DFT results

According to PBEsol+D3(BJ), KBiS2 (#160) has a volume per atom of 25.6 A^3/atom. As measured, KBiS2 (R-3m) has a volume of 27.18 Å³/atom (293 K, diffraction).
At the r²SCAN level, Li7Sb (#187) shows a volume per atom of 19.1 A^3/atom.